HSE06 predicts that CrTaTe4 in P2/m (spins ferromagnetic) has a theoretical band gap of 0.00 eV.
PBE predicts that HfSnTe4 in P4/mmm (at 1 GPa) has a theoretical band gap of 0.00 eV.
HSE06 gives MgPbSSe in R3m a theoretical band gap of 1.29 eV.
HSE06@PBE predicts that CsKHfF6 in P3m1, no. 156 has a theoretical band gap of 9.55 eV.
GLLB-SC predicts that AgCuO in Cmcm, no. 63 (biaxially strained by +3% in the (100) plane) has a theoretical band gap of 1.37 eV.
LDA predicts that AgInOSe in Pmm2, no. 25 has a theoretical band gap of 0.00 eV.
PBE gives h-scandium nitride in P6_3/mmc, no. 194 a theoretical band gap of 0.46 eV. In experiments on ScN (Fm-3m), the band gap is 0.9 eV.
LDA predicts that M'-yttrium tantalate in P2/c, no. 13 has a theoretical band gap of 3.92 eV. In experiments on it, the optical gap is 5.1 eV (at an unstated temperature, from absorption and luminescence, on a powder).
HSE06@PBE gives MgZnO2 in R-3m, no. 166 (biaxially strained by +0.8% in the (0001) plane) a theoretical band gap of 4.39 eV. When Mg0.5Zn0.5O (alloy) is measured, the band gap is 4.5 eV (film).
PBEsol gives V2WTa in Fm-3m, no. 225 a theoretical band gap of 0.00 eV.
r²SCAN gives MgEu in Pm-3m, no. 221 (ε_[001] = -2%, uniaxial) a theoretical band gap of 0.00 eV.
rev-vdW-DF2 gives hafnium disulfide (HfS2) in P-3m1, no. 164 (cell parameters taken from HfSe2) a theoretical band gap of 1.42 eV. In the lab, unstrained HfS2 (P-3m1) shows a band gap of 1.96 eV (indirect).
GW (G0W0@PBE) predicts that Li2TaSbO6 in R3, no. 146 has a theoretical band gap of 4.92 eV.
HSE06 predicts that tausonite (strontium titanate) (+3% equibiaxial strain in (001), other strain components zero) has a theoretical band gap of 3.09 eV. Measurements on unstrained SrTiO3 (perovskite, Pm-3m) find a band gap of 3.25 eV (indirect).
PBE+D3 predicts that Al2B2N3As in P3m1, no. 156 has a theoretical band gap of 0.00 eV.
HSE06 gives SiGe in P3m1, no. 156 a theoretical band gap of 1.03 eV. In the lab, Si0.5Ge0.5 (alloy, amorphous) shows an optical gap of 1.43 eV (film, hydrogenated a-Si,Ge:H, about 50 at.% Ge, magnetron sputtered, Tauc plot).
RPBE predicts that GaCrP in P-62m, no. 189 ([1-100] axis strained by +1.6%, remaining dimensions unchanged) has a theoretical band gap of 0.00 eV.
HSE06@PBE predicts that orthorhombic MgGeN2 in Pna21 has a theoretical band gap of 4.09 eV. In the lab, MgGeN2 (Pna21) shows a band gap of 4.28 eV (film, optical transmittance).
HSE06 predicts that TaVO5 in Pm, no. 6 (cell parameters taken from TaNbO5) has a theoretical band gap of 1.49 eV.
PBEsol predicts that SiGe3C4 in P-43m (+2% uniaxial strain along [001], other dimensions held) has a theoretical band gap of 1.56 eV.
HSE06@PBE gives LiZnAlF6 in P312, no. 149 a theoretical band gap of 8.32 eV.
HSE06 predicts that In5AlN6 in P31m has a theoretical band gap of 1.29 eV.
HSE06 predicts that Al5BAs6 in P3m1 has a theoretical band gap of 0.90 eV.
GW (G0W0@PBE) predicts that WSSe in P-3m1, no. 164 (ε_[11-20] = +1%, uniaxial) (remark: doubtful) has a theoretical band gap of 1.18 eV. Experiment gives WSSe (P3m1) an optical gap of 1.84 eV (film, 1 layer, photoluminescence band centre).
HSE06@PBE gives Ga2AlP3 in I-4m2, no. 119 (biaxially strained by -0.75% in the (001) plane) a theoretical band gap of 2.20 eV.
HSE06@PBE predicts that Ba2CaTeO6 in I4/m has a theoretical band gap of 5.16 eV.
GW (G0W0@PBE) predicts that tetragonal barium titanate (biaxially strained by +3% in the (110) plane) has a theoretical band gap of 3.25 eV. As measured, BaTiO3 (P4mm) has a band gap of 3.3 eV (n-type).
PBE predicts that FeCuZnAl in P4mm (at 8 GPa) has a theoretical band gap of 0.00 eV.
HSE06 predicts that WMoSe2Te2 in P-6m2, no. 187 (biaxially strained by -0.75% in the (0001) plane) has a theoretical band gap of 0.99 eV.
PBEsol predicts that CaHfTa2O8 in P2, no. 3 has a theoretical band gap of 3.98 eV.
HSE06 predicts that Pb2SnTiO6 in Pmm2, no. 25 has a theoretical band gap of 3.10 eV.
LDA predicts that Cs2CuBiF6 in P4/mmm, no. 123 (remark: doubtful: the gap is so narrow that the bands may be crossed or inverted) has a theoretical band gap of 0.13 eV.